Calculated properties

derived from HSE06, and from the study of doping limits (r²SCAN, against HSE06's band edges) gives chalcopyrite AgInS₂ [I-42d] a width of the Fermi-level window between the doping limits of 1.58 eV.

r2SCAN gives CoNiSi₄ [Fd-3m] a mean atomic volume of 12.6 Å^3/atom.

r²SCAN+rVV10 gives GeAs4Te7 [P-3m1] a magnetic moment of 0.00 μB per atom.

r2SCAN gives NaTi₂SbO₆ [P4mm] a rigidity modulus of 38 GPa and a Young's modulus E of 95 GPa.

r2SCAN predicts that A15 Cr₃Si has a maximum local magnetic moment of 1.01 μ_B, a saturation magnetic polarisation Js of 0.00 T, a magnitude of the spin polarisation of the Fermi-level density of states of 0.00 % and an E(lowest non-FM order) − E(FM) of -8 meV per magnetic atom.

r2SCAN gives an isolated Ni impurity in ordered Hf₀.₅Ti₀.₅C [R-3m] a Ni solution enthalpy of 1.42 eV, a solution enthalpy ΔH_sol of Ni at the solid solubility limit of 1.70 eV and a ΔV_rel(Ni) of 8.6 Å³.

HSE06 predicts that MgHfF₆ [Fm-3m] has a calculated minimum direct band gap of 9.73 eV.

HSEsol gives Li₂₄RuNb₇O₂₈ [P1] a calculated band-gap energy of 1.28 eV.

HSE06 predicts that Li₂Se₂ [P-1] has a calculated band-gap energy of 1.53 eV.

r²SCAN+rVV10 gives the (11-20) facet of BiInSe₃ [R3m] a specific surface energy of 0.57 J m-2.

HSE06 gives suolunite (Ca₂Si₂O₅(OH)₂·H₂O) [Fdd2] a calculated band-gap energy of 7.07 eV.

r2SCAN predicts that the (121) surface of CaHoGaO4 [Pnma] (remark: may be polar) has a specific surface energy of 1.50 J m-2.

G0W0 from r²SCAN predicts that hexagonal Al₄SiC₄ has an offset of the lowest direct bandgap above the fundamental bandgap in one-shot GW before excitonic corrections of 0.71 eV.

r2SCAN gives Ti₃Ag₂ [I4/mmm] a mean atomic volume of 17.1 Å^3/atom.

a fit to the RPA's screening (on r²SCAN's bands) predicts that ordered Mg₀.₇₅Zn₀.₂₅S [Pmn2₁] has a range-separation parameter μ of 1.21 Å⁻¹.

r2SCAN predicts that CaPt3O6 [Cmmm] has a mean atomic volume of 11.9 Å^3/atom.

r²SCAN+rVV10 predicts that Hg₂GeSe₄ [I-4] has a mean atomic volume of 26.4 Å^3/atom. Experiment gives it a volume of 25.93 Å³/atom (diffraction).

HSE06+D3 predicts that CeNBr [P4/nmm] has a mean atomic volume of 19.1 Å^3/atom.

r2SCAN gives half-Heusler LaPtBi [F-43m] a magnetic moment of 0.00 μB per atom.

r2SCAN predicts that the (001) facet of Ag₂HgGeSeS₃ [Cm] has a specific surface energy of 0.28 J m-2.

DD-r²SCANH with spin-orbit coupling gives CaY2Te4 [P2/m] a calculated band-gap energy of 1.33 eV.

r²SCAN+rVV10 predicts that ordered In₀.₂Al₀.₈Sb [Imm2] has a crystallographic density Dx of 4.57 g cm⁻³, a formation energy ΔEcp relative to the most competing phases of 3 meV/atom and a cohesive energy Ec of 3.39 eV/atom.

G0W0 from r²SCAN gives Zn3P2S8 [P-4n2] a calculated QP gap at the G0W0 level of 4.04 eV. Measurements on Zn3P2S8 (P-4n2) find a band gap of 3.12 eV (optical).

r2SCAN predicts that the (211) surface of Mg4Rh7As6 [Im-3m] has a WF of 4.20 eV.

r2SCAN gives the (110) facet of CdBeSi₂N₄ [I-4] a specific surface energy of 1.96 J m-2.

r²SCAN, against HSE06's band edges predicts that Ga at the Nb position (Ga_Nb) in ordered LiTa₀.₁₂₅Nb₀.₈₇₅O₃ [R3] has a donor ionisation energy (EC − ED) of 3.61 eV, an acceptor ionization energy of 1.43 eV, a distance of the deepest charge transition level from the closer band edge of 1.43 eV, a peak emission energy Eem of the defect of 1.83 eV and a classical capture barrier height in the configuration coordinate diagram of 0.59 eV.

r2SCAN gives KBS₂ [R-3c] a magnetic moment of 0.00 μB per atom.

r²SCAN+rVV10 predicts that the (110) facet of antiperovskite Y₃SnC has a specific surface energy of 1.49 J m-2.

the study of a defect (r²SCAN, against HSE06's band edges) predicts that Zn on Bi's site in Ca2Bi2O5 [P-1] has a ΔEf of the defect at midgap under optimal growth conditions for its formation of 0.86 eV.

HSE06 predicts that BiGeTe₃ [P-31m] has a calculated band-gap energy of 0.34 eV.

r²SCAN+U predicts that Mg₂VO₃ [Immm] has a magnetic moment of 0.00 μB per atom.

r²SCAN+U gives NiAu2GeO4 [P2/m] a crystallographic density Dx of 10.26 g cm⁻³.